Computed values

r²SCAN+U predicts that CoMn2Br6 (space group Pnnm) has a maximum local magnetic moment of 4.54 Bohr magnetons, a saturation magnetic polarisation Js of 0.00 T and a lowest energy among non-FM spin configurations, referenced to FM of -31 meV per magnetic atom.
HSE06 predicts that cadmium osmate (space group Fd-3m, No. 227) has a maximum local magnetic moment of 1.28 Bohr magnetons, a saturation magnetic polarisation Js of 0.00 T and a lowest energy among non-FM spin configurations, referenced to FM of -181 meV per magnetic atom. Measurements on Cd2Os2O7 (Fd-3m) find an ordered moment of 0.59 μB (for Os, by neutron diffraction).
r²SCAN+rVV10 predicts that K₂Mn₄GeTe₃ (space group Amm2, No. 38) has a maximum local magnetic moment of 4.02 Bohr magnetons, a saturation magnetic polarisation Js of 0.00 T and a lowest energy among non-FM spin configurations, referenced to FM of -358 meV per magnetic atom.
r²SCAN+rVV10 gives CuNiS₆ (space group P2/m, No. 10) a maximum local magnetic moment of 0.75 Bohr magnetons, a saturation magnetic polarisation Js of 0.06 T, an unsigned degree of spin polarisation at EF of 16 % and a lowest energy among non-FM spin configurations, referenced to FM of 5 meV per magnetic atom.
r²SCAN gives MnCoGe₂ (space group P2₁, No. 4) a maximum local magnetic moment of 2.74 Bohr magnetons, a saturation magnetic polarisation Js of 0.00 T, an unsigned degree of spin polarisation at EF of 0.0 % and a lowest energy among non-FM spin configurations, referenced to FM of -17 meV per magnetic atom.
r²SCAN+U gives Fe2V4O13 (space group P21/c) a maximum local magnetic moment of 4.00 Bohr magnetons, a saturation magnetic polarisation Js of 0.00 T and a lowest energy among non-FM spin configurations, referenced to FM of -6 meV per magnetic atom.
r²SCAN predicts that CaCuF₄ (space group I4/mcm, No. 140) has a maximum local magnetic moment of 0.77 Bohr magnetons, a saturation magnetic polarisation Js of 0.00 T and a lowest energy among non-FM spin configurations, referenced to FM of -2 meV per magnetic atom.
r²SCAN predicts that Li2ZrV2O5 (space group P-1) has a maximum local magnetic moment of 1.98 Bohr magnetons and a lowest energy among non-FM spin configurations, referenced to FM of -300.6 meV per magnetic atom.
r²SCAN+U gives LiCo₂CrO₄ (space group P1, No. 1) a maximum local magnetic moment of 2.59 Bohr magnetons, a saturation magnetic polarisation Js of 0.95 T and a lowest energy among non-FM spin configurations, referenced to FM of -19 meV per magnetic atom.
r²SCAN+U predicts that Fe₃O₄F (space group Cc, No. 9) has a maximum local magnetic moment of 3.90 Bohr magnetons, a saturation magnetic polarisation Js of 0.00 T and a lowest energy among non-FM spin configurations, referenced to FM of -212 meV per magnetic atom.
r²SCAN predicts that CoTiNb2S6 (space group P6322) has a maximum local magnetic moment of 2.01 Bohr magnetons, a saturation magnetic polarisation Js of 0.09 T, an unsigned degree of spin polarisation at EF of 49 % and a lowest energy among non-FM spin configurations, referenced to FM of 39 meV per magnetic atom.
PBE gives GaTa₄Te₄S₄ (space group F-43m, No. 216) a maximum local magnetic moment of 0.08 Bohr magnetons, a saturation magnetic polarisation Js of 0.02 T, an unsigned degree of spin polarisation at EF of 45 % and a lowest energy among non-FM spin configurations, referenced to FM of 0.0 meV per magnetic atom.
r²SCAN+U predicts that MnCl2 (space group I-42d) has a maximum local magnetic moment of 4.33 Bohr magnetons, a saturation magnetic polarisation Js of 0.00 T and a lowest energy among non-FM spin configurations, referenced to FM of -45 meV per magnetic atom.
r²SCAN gives NaAgMnTe₂ (space group P3m1, No. 156) a maximum local magnetic moment of 4.37 Bohr magnetons, a saturation magnetic polarisation Js of 0.00 T and a lowest energy among non-FM spin configurations, referenced to FM of -46 meV per magnetic atom.
HSE06 gives Rb₂NiPdF₆ (space group I4/mmm, No. 139) a maximum local magnetic moment of 1.73 Bohr magnetons, a saturation magnetic polarisation Js of 0.00 T and a lowest energy among non-FM spin configurations, referenced to FM of -5 meV per magnetic atom.
r²SCAN+U predicts that sodium hexafluoronickelate(III) (space group P-1, No. 2) has a maximum local magnetic moment of 0.90 Bohr magnetons, a saturation magnetic polarisation Js of 0.10 T and a lowest energy among non-FM spin configurations, referenced to FM of 0.0 meV per magnetic atom.